crystal, symmetry, case, theory, remark, ω_max(Γ) [cm^-1], experimental value
ordered ZnS0.25Se0.25Te0.5, "P-4m2, no. 115", -, Stillinger-Weber (force field), without LO-TO splitting, 418, -
C2H2N6O4, "P2_1/c, no. 14", -, HSE06+D3(BJ), without LO-TO splitting, 3218, -
BaSc2B2O7, "Cmcm, no. 63", -, SevenNet-l3i5 (machine-learned potential), without LO-TO splitting, 1300, -
orthorhombic SiSe2, Ibam, -3% biaxial strain in the (001) plane, r2SCAN+D3(BJ), without LO-TO splitting, 507, "unstrained SiSe2 (bulk chain structure of edge-sharing tetrahedra, Ibam): highest zone-centre phonon 515 cm⁻¹ (Raman)"
Hf4N2AsS, P-6m2, -, MACE-MPA-0 (machine-learned potential), without LO-TO splitting, 353, -
Pu, "Fddd, no. 70", ε_biax = +1.2% in the (010) plane, r2SCAN meta-GGA, without LO-TO splitting, 207, -
Mg2Pb3S4Se, "Imm2, no. 44", -, PET-OMAD-S (machine-learned potential), without LO-TO splitting, 321, -
TiNb11, "Cmmm, no. 65", -, PET-OMat-S (machine-learned potential), without LO-TO splitting, 216, -